At the DFT (PBE) level, 4H-SZn (P63mc, hexagonal) shows a static dielectric constant of 9.3. Experimentally, SZn (SZn type) has a static permittivity of 8.3.
At the DFT (PBEsol) level, orthorhombic CaO4Zn3 (Amm2, orthorhombic) (remark: doubtful) shows a static dielectric constant of 9.3.
According to r2SCAN meta-GGA, spinel CdS4Y2 (Fd-3m, cubic) (under 0.5 GPa) has a static dielectric constant of 12.9.
At the r2SCAN+D3(BJ) level, anatase O2Ti (I41/amd, tetragonal) ((001) in-plane biaxial strain of +1%) shows a static dielectric constant of 55.4. As measured, unstrained O2Ti (anatase, I41/amd) has a static permittivity of 31 (298 K, at 1 MHz).
According to PBE+D3(BJ), WMoS4 (P-6m2) has a static dielectric constant of 12.3.
At the DFT (PBEsol) level, cubic AlGa3P4 (P-43m, cubic) (+2.4% biaxial strain in (001), no Poisson relaxation) shows a static dielectric constant of 12.8.
According to DFT (PBEsol), tetragonal BaClF (P4/nmm, tetragonal) ((100) in-plane biaxial strain of -1%) has a static dielectric constant of 8.7.
At the DFT (PBEsol) level, BiSbO4 (Cmmm) shows a static dielectric constant of 21.9. In the lab, BiSbO4 (C2/c) shows a static permittivity of 19.3 (powder, microwave dielectric measurement).
According to DFT (PBE), 4H-CSi ((0001) in-plane biaxial strain of +1.2%) has a static dielectric constant of 10.7. In experiments on unstrained CSi (4H, P63mc), the static permittivity is 10.2.
At the DFT (PBEsol) level, tetragonal MgO2Zn (I41/amd, tetragonal) shows a static dielectric constant of 15.9.
According to DFT (PBEsol), c-BP (-4.5% biaxial strain in (111), no Poisson relaxation) has a static dielectric constant of 9.7. Experiment gives unstrained BP (zincblende, F-43m) a static permittivity of 11 (300 K).
At the DFT (PBEsol) level, AlN (-0.75% axial strain in the [11-20] direction) shows a static dielectric constant of 8.6. Experimentally, unstrained AlN (P63mc) has a static permittivity of 8.8 (298 K).
At the DFT (PBE) level, RbH (Fm-3m) (on the lattice of KH) shows a static dielectric constant of 6.8.
At the DFT (PBEsol) level, orthorhombic Al4AsP3 (Amm2, orthorhombic) (+2.4% axial strain along [010] at fixed cross-section) (remark: doubtful) shows a static dielectric constant of 10.9.
According to DFT (PBE), rhombohedral Al3GaS6 (R3, rhombohedral) ((0001) in-plane biaxial strain of +1.6%) has a static dielectric constant of 20.0.
At the DFT (PBEsol) level, orthorhombic O5SnW (Pmc21, orthorhombic) (-1% axial strain in the [001] direction) shows a static dielectric constant of 8.8.
According to DFT (PBEsol), monoclinic CdMg2O6Zn3 (Cm, monoclinic) (-2.25% axial strain along [001] at fixed cross-section) (remark: doubtful) has a static dielectric constant of 8.6.
At the DFT (PBEsol) level, orthorhombic GaInN3Sc (Imm2, orthorhombic) shows a static dielectric constant of 12.4.
At the DFT (PBE) level, α-Li3N ((0001) in-plane biaxial strain of +1%) (remark: doubtful) shows a static dielectric constant of 11.4. In experiments on unstrained Li3N (P6/mmm), the static permittivity is 10.5 (in the basal plane, infrared reflectivity).
According to PBE+D3(BJ), hexagonal MoSSe (P-6m2, hexagonal) ((0001) in-plane biaxial strain of -2.4%) (remark: doubtful) has a static dielectric constant of 14.2.
According to DFT (PBEsol), MgO (+1% axial strain in the [111] direction) has a static dielectric constant of 10.2. As measured, unstrained MgO (Fm-3m) has a static permittivity of 9.8 (bulk).
At the DFT (PBE) level, rock salt SrTe shows a static dielectric constant of 12.0.
At the DFT (PBE) level, cubic MoNa2O4 (Fd-3m, cubic) ((111) in-plane biaxial strain of -1.5%) shows a static dielectric constant of 6.4. As measured, unstrained MoNa2O4 (Fd-3m) has a static permittivity of 4.1 (ceramic, microwave, 13.394 GHz).
At the DFT (PBEsol) level, Ba4Te3Se (Pm-3m) shows a static dielectric constant of 15.5.
According to DFT (PBEsol), rock salt BrK has a static dielectric constant of 5.3. As measured, it has a static permittivity of 4.9 (B1, at 100 Hz to 10 GHz).
According to DFT (PBE), SrSnO3 (Imma) has a static dielectric constant of 20.6. In the lab, SrSnO3 (perovskite, Pnma) shows a static permittivity of 18 (ceramic, 293 K, at 1 MHz).
At the DFT (PBEsol) level, zinc blende AlP (at the lattice parameters of GaP) shows a static dielectric constant of 10.4. When unstrained AlP (zincblende, F-43m) is measured, the static permittivity is 9.8.
According to DFT (PBE), orthorhombic MgO4Zn3 (Pmm2, orthorhombic) ((001) in-plane biaxial strain of +0.75%) (remark: doubtful) has a static dielectric constant of 9.2.
At the DFT (PBEsol) level, monoclinic Al4As2PSb (Cm, monoclinic) (remark: doubtful) shows a static dielectric constant of 12.0.
According to DFT (PBEsol), cubic CdMgO8Sc4 (F-43m, cubic) (at the lattice parameters of MgCdIn4O8) has a static dielectric constant of 20.3.
At the DFT (PBE) level, BaCd2P2 (P-3m1) (-0.5% biaxial strain in the (11-20) plane) (remark: doubtful) shows a static dielectric constant of 23.2.
According to DFT (PBEsol), orthorhombic As2MgSi (Pna21, orthorhombic) (at the lattice parameters of MgSiP2) has a static dielectric constant of 11.9.